DFT results

Ga4AlP2As3(11-20) surface in R3m, slab thickness = 5.9 Å; optB88-vdW; calculated electronic band gap 0.32 eV
Sc5InN6(100) surface in C2/m, slab thickness = 14.3 Å; HSE03; calculated electronic band gap 0.99 eV
InGaPAs(010) surface in Pm, slab thickness = 18.3 Å; HSE06@PBE; calculated electronic band gap 1.61 eV
HfZrO4(001) surface in P21, slab thickness = 15.7 Å; PBE; calculated electronic band gap 2.38 eV
BiSb in R3m, (11-20) surface, 6.7 Å film; PBE; calculated electronic band gap 0.26 eV
WGeSi in I4mm, (110) surface, 11.6 Å film; LDA; calculated electronic band gap 0.00 eV
Ga2SeS in Pmn21; HSE06@PBE; calculated electronic band gap 2.08 eV
Hf2ZrS3Se3 in Cm, freestanding sheet, number of layers: 2; HSE06@PBE; calculated electronic band gap 1.42 eV
SnSi3(11-20) surface in P3m1, H-terminated 10.0 Å slab; LAK; calculated electronic band gap 1.62 eV
RuS2(001) surface in Pnnm, slab thickness = 19.8 Å; HSE06@PBE; calculated electronic band gap 0.96 eV [measured: bulk RuS2 (laurite, Pa-3): band gap 1.4 eV (approximate value)]
tetragonal Cu2HgI4(101) surface, slab thickness = 5.4 Å; LDA; calculated electronic band gap 1.81 eV [measured: Cu2HgI4 (I-42m): band gap 1.96 eV (film, optical measurement)]
wurtzite GaN(10-10) surface in P63mc, slab thickness = 5.6 Å; HSE06@PBE; calculated electronic band gap 2.94 eV [measured: bulk GaN (wurtzite, P63mc): band gap 3.45 eV (298 K)]
ZrTiSi2 in P21/m; revPBE; calculated electronic band gap 0.00 eV
Tl6SiGeF14 in Cmmm; RPBE; calculated electronic band gap 3.68 eV
ZnWO4 in P2/c, (010) surface, 11.4 Å film; PBEsol; calculated electronic band gap 2.95 eV
zincblende InP(110) surface in F-43m, slab thickness = 22.8 Å; HSE06@PBE; calculated electronic band gap 1.59 eV [measured: bulk InP (zincblende, F-43m): band gap 1.34 eV (300 K)]